1. SnSi$_{11}$ in Cm: SevenNet-l3i5 (machine-learned potential) volume 21 Å³ per atom
2. SrAs2O6 in P-31m: PET-OMat-S (machine-learned potential) volume 13 Å³ per atom
3. SnTiSr$_{2}$O$_{6}$ in P4/mmm, at 8 GPa: DFT (LDA) volume 12 Å³ per atom
4. ordered Cd$_{0.5}$Hg$_{0.5}$S$_{0.75}$Se$_{0.25}$ in R3m: MACE-MPA-0 (machine-learned potential) volume 28 Å³ per atom
5. ReFe$_{6}$Ba$_{4}$O$_{16}$ in C2: PBE+U volume 20 Å³ per atom
6. In8N5P3 in P3m1, +3% biaxial strain in the (0001) plane: DFT-r2SCAN volume 20 Å³ per atom
7. AgAuCu$_{2}$ in Pmm2, +1% biaxial strain in the (001) plane: DFT-PBEsol volume 14 Å³ per atom
8. Ga3PSb2 in P3m1, at 4.5 GPa: PET-OMat-S (machine-learned potential) volume 25 Å³ per atom
9. NiSi3P4 in I-42m, +1.5% uniaxial strain along [110]: PET-OMAD-S (machine-learned potential) volume 17 Å³ per atom [experimental value: unstrained NiSi3P4 (I-42m): volume 17.22 Å³/atom (diffraction)]
10. CdPb$_{3}$Te$_{4}$ in Imma, -1.6% biaxial strain in the (100) plane: DFT-r2SCAN volume 32 Å³ per atom
11. CaSbCl in Fmmm: PET-MAD-S 1.6 (machine-learned potential) volume 27 Å³ per atom
12. Ba2ZrPbO6 in P4/mmm: DFT-PBE volume 16 Å³ per atom